Simulation summary

Crystal; Space group; Case; experiment; Functional; Remark; Result
CuDyOSe; P4/nmm; -; -; hybrid DFT (HSE06); without spin-orbit coupling; "HSE06 hole complexity factor 5.5; m_h* in the lightest direction (HSE06) 0.53 m₀; maximum effective mass of holes over all directions with the HSE06 hybrid functional 2.20 m₀; smallest HSE06-calculated vertical energy distance from the hole band to the next band near the VB edge 0.00 eV; assured HSE06 complexity factor for holes 5.5; assured hole DOS mass m_dh calculated with the HSE06 hybrid functional 2.21 m₀"
K2Te3; Cmc21; -; -; r2SCAN+rVV10; -; "density 4.14 g/cm³; energy above the lowest-energy combination of other phases 9 meV atom⁻¹; E_coh 2.71 eV per atom"
InScTe₃; R3m; -; -; r2SCAN+rVV10; -; formation energy -0.92 eV per atom
Bi₅O₁₂Ru₂; C2/m; neutral oxygen vacancy (V_O), O-rich; -; r2SCAN+rVV10; -; ΔE_f 2.13 eV
ordered PbSe₀.₅S₀.₅; R-3m; -; PbSe0.5S0.5 (alloy, Fm-3m): band gap = 0.33 eV (300 K); r2SCAN+rVV10; -; theoretical direct band gap 0.57 eV
Ba₃N₂OZn; P4/mmm; -; -; r2SCAN+rVV10; -; mean atomic volume 21.8 Å³ per atom
CrGaSe₃(001) surface; Pnma; -; -; DFT (r2SCAN); -; "energy of hydrogen adsorption with the regularized-restored SCAN (r²SCAN) functional 0.72 eV; CH₃ adsorption energy (r2SCAN) 1.27 eV; ΔE(H*) − ΔE(CH₃*) computed with r2SCAN -0.55 eV"
Ca₃Cu₆Sn₅; Immm; -; -; r2SCAN+rVV10; -; mean atomic volume 19.5 Å³ per atom
O₄SnTi; P-42₁m; -; -; DFT (r2SCAN); -; formation energy -2.55 eV per atom
B₂Ca₃O₆; R-3c; -; -; the study of doping limits (r2SCAN, against HSE06's band edges); -; "n-type Fermi-level limit below E_C 1.383 eV; p-type doping limit relative to the valence band maximum 0.70 eV"
GaO₃Ta; R-3; -; -; r2SCAN+rVV10; -; mean atomic volume 15.8 Å³ per atom
Hf₃N₄Ta; Pm-3m; -; -; DFT (r2SCAN); -; bulk modulus B_0 299 GPa
Nb5GaSb2; I4/mcm; (100) surface; -; DFT (r2SCAN); -; electron work function 4.18 eV
Dy₂LiPd₅; I4/mmm; -; -; DFT (r2SCAN); -; formation energy -0.87 eV per atom
CaLaMnNbO6; Pc; -; -; DFT (r2SCAN); -; "density 5.51 g/cm³; energy above the lowest-energy combination of other phases -7 meV atom⁻¹; E_coh 6.38 eV per atom"
Ca₂GaPd₃; R-3m; slab: large; -; RPBE; -; energy of adsorption of OH (GGA-RPBE) -1.35 eV
CGd₂(0001) surface; R-3m; -; -; r2SCAN+rVV10; -; electron work function 3.59 eV
La2Pd2In; P4/mbm; (201) surface; -; RPBE; -; RPBE-calculated hydrogen adsorption energy ΔE_H* -0.26 eV
N₆Ta₃Zr; P2₁/m; -; -; DFT (r2SCAN); -; mean atomic volume 10.2 Å³ per atom
As₂MnRu; Pmc2₁; -; -; DFT (r2SCAN); -; net spin moment 0.74 μB per atom
Ba₃O₉SrTa₂; P-3m1; -; -; DFT (r2SCAN); -; net spin moment 0.00 μB per atom
alpha-NaO₃V; -; -; -; r2SCAN+rVV10; -; "shear modulus 21 GPa; Young's modulus 53 GPa"
MgMoN2; P63/mmc; -; -; derived from HSE06, and from the study of doping limits (r2SCAN, against HSE06's band edges); -; width of the Fermi-level window between the doping limits 3.36 eV
HfZrRu2; Fm-3m; (110) surface; -; DFT (r2SCAN); -; E_ad (intact H₂O, r2SCAN) -0.92 eV
B₄MnMo₃; Pm; -; -; DFT (r2SCAN); -; "maximum magnetic moment on an individual atom 2.91 μB; magnetization 0.00 T; abs(P(E_F)) 0.00 %; lowest energy among non-FM spin configurations, referenced to FM -80 meV per magnetic atom"
ordered Hf₀.₅Zr₀.₅Tc(111) surface; Fm-3m; -; -; r2SCAN+rVV10; -; surface energy γ 2.96 J m⁻²
ordered GeSe₀.₇₅S₀.₂₅; Pmn2₁; substitutional carbon on the sulfur site (C_S); -; a hydrogen-like model (on r2SCAN's band mass); a hydrogen-like estimate; "acceptor level above the VBM 0.00 eV; deepest defect transition level, from the nearer of the VBM and CBM 0.00 eV"
Ag₂MgSiTe₄; I-4; -; -; r2SCANh; -; formation energy -0.39 eV per atom
In₅Sb₃SnTe; P1; -; -; the study of doping limits (r2SCAN+rVV10, against HSE06's band edges); -; "n-type Fermi-level limit below E_C -0.20 eV; p-type doping limit relative to the valence band maximum 0.21 eV; lower of the n-type and p-type doping limits -0.20 eV"
O₄Pb₃; Pbam; -; O4Pb3 (P42/mbc): volume = 18.20 Å³/atom (293 K, diffraction); DFT (r2SCAN); -; mean atomic volume 17.0 Å³ per atom
ordered Hg₀.₅Zn₀.₅Se; P-4m2; -; -; r2SCAN+rVV10; -; "density 6.90 g/cm³; energy above the lowest-energy combination of other phases 27 meV atom⁻¹; E_coh 2.47 eV per atom"
Ba₂Sb₃Sn; Pm; -; -; r2SCAN+rVV10; -; mean atomic volume 35.2 Å³ per atom